Calculated properties

PbBr2 (lead dibromide) (P-3m1)
functional: r2SCAN+rVV10
computed E_g: 2.76 eV
observed: PbBr2 (Pnma): band gap = 4.1 eV (8 K, two-photon excitation spectroscopy)

Cu2MgSiTe3S (Cm)
functional: DD-RSH-CAM with spin-orbit coupling
computed E_g: 1.84 eV

AgTaF8 (Cmmm)
functional: r2SCAN+rVV10
computed E_g: 0.89 eV

PbGe53 (F-43m)
functional: r2SCANh
computed E_g: 0.72 eV

W2O5 (ditungsten pentoxide) (C2/c)
functional: HSE06
computed E_g: 0.00 eV

InSn2Bi (I-42d)
functional: r2SCAN+rVV10
computed E_g: 0.00 eV

Bi2Ti2O7 (bismuth pyrotitanate) (Fd-3m)
functional: HSE06
computed E_g: 3.90 eV
observed: band gap = 3.0 eV

NaSbN2 (I-42d)
functional: r2SCAN+rVV10
computed E_g: 1.76 eV

BaIn4O7 (C2/c)
functional: HSE06
computed E_g: 3.06 eV

TiSi2O6 (C2/m)
functional: r2SCAN
computed E_g: 3.66 eV

NaLiO (P4/nmm)
functional: HSE06
computed E_g: 4.68 eV

GdCuGe24Si32P5H (P1)
functional: HSE06
computed E_g: 0.57 eV

Sr2CaSn2O7 (Cmc21)
functional: G0W0 with spin-orbit coupling
computed E_g: 5.01 eV

Hf6ON2 (P-31m)
functional: HSE06
computed E_g: 0.00 eV

SnTa2O6 (Pnma)
functional: HSE06
computed E_g: 3.43 eV

CsLi3MgTe3 (Cmme)
functional: r2SCAN+rVV10
computed E_g: 2.65 eV